Simulation summary

Compound  Symmetry  Case  Functional  Remark  Computed min. direct gap [eV]  experimental value
TaNbO5  P21/m  (010) surface, 9.6 Å film  DFT-PBE  -  2.216  -
BSbO4(110) slab  I41/amd  8.9 Å film  HSE06@PBE  -  3.369  -
quartz (silicon(IV) oxide)  P3221  -  TPSS  -  6.418  SiO2 (P42/mnm): optical gap 8.75 eV (single crystal, 290 K, optical absorption threshold)
rutile titanium(IV) oxide(001) slab  -  4.5 Å film  PW91  -  1.381  bulk TiO2 (rutile, P42/mnm): smallest direct gap 3.2 eV
zinc-blende AlAs  F-43m  -  WC  -  1.648  smallest direct gap 3.0 eV (300 K)
Ge3Si(10-10) slab  P63mc  3.4 Å film, hydrogen-capped  HSE06@PBE  -  2.553  -
rock salt baria(110) slab  -  11.9 Å film  HSE06@PBE  -  3.035  bulk BaO (NaCl type, Fm-3m): smallest direct gap 3.98 eV (single crystal, 2 K, direct gap at X point)
MgAs2O6  P42/mnm  -  HSE06@PBE  -  2.436  -
rock salt barium monoselenide(001) slab  -  9.9 Å film  HSE06+D3(BJ)  -  2.748  bulk BaSe (NaCl type, Fm-3m): smallest direct gap 3.66 eV (single crystal, 2 K, direct gap at X point)
Mg2AsI  R3m  -  GLLB-SC  -  2.193  -
CuPt-ordered InGaAs2  R3m  -  HSEsol  doubtful: the result may owe much to the strain of another method's geometry  0.159  Ga0.5In0.5As (alloy, F-43m): band gap 0.75 eV
paratellurite (tellurium(IV) oxide)  -  (101) slab, 8.1 Å film  hybrid DFT (HSE06)  -  3.466  bulk TeO2 (alpha-TeO2 (paratellurite), P41212): smallest direct gap 3.79 eV (powder, diffuse reflectance spectroscopy)
Pb6S3SeTe2(100) slab  C2/m  6.6 Å film  hybrid DFT (HSE06)  doubtful: the step to a band edge, which was taken from another method's bands, may not hold here  0.727  -
SnGeSiN4  P21/m  -  HSE03  -  3.021  -
GeSn2S3Se3  Cm  sheet, 1 layer  DFT (r2SCAN)  -  0.882  -
InAl2PAs2  Cm  -  HSE06@PBE  -  1.992  -
GaAlAs2(010) slab  Cm  10.0 Å film  HSE06@PBE  -  2.283  -
ZrO2  P42/nmc  (100) surface, 5.4 Å film  HSE06@PBE  -  4.388  ZrO2 (tetragonal, P42/nmc): smallest direct gap 5.87 eV (film, nanostructure, 5 nm layers in Al2O3 nanolaminate, Al2O3 absorption subtracted, optical transmission and reflection)
lithium iodide (LiI)  -  (001) slab, about 15 Å thick  HSE06@PBE  -  5.240  -
HfZrO4  Pmmn  (010) surface, 3.6 Å film  DFT-PBE  -  3.795  -
chalcopyrite zinc germanium diphosphide(110) slab  I-42d  3.9 Å film  r²SCAN+D3(BJ)  -  1.565  bulk ZnGeP2 (chalcopyrite, I-42d): smallest direct gap 2.37 eV (298 K)
Bi3SbTe6  Cm  2D sheet, 2 layers  HSE03  -  0.728  -
Ge2SSe  P21/m  sheet, 2 layers  HSE06@PBE  -  1.598  bulk Ge2SSe (alloy, Pnma): smallest direct gap 1.38 eV (polarised absorption and photoreflectance)
Si3GeC2O4  C2  -  HSE06@PBE  -  3.772  -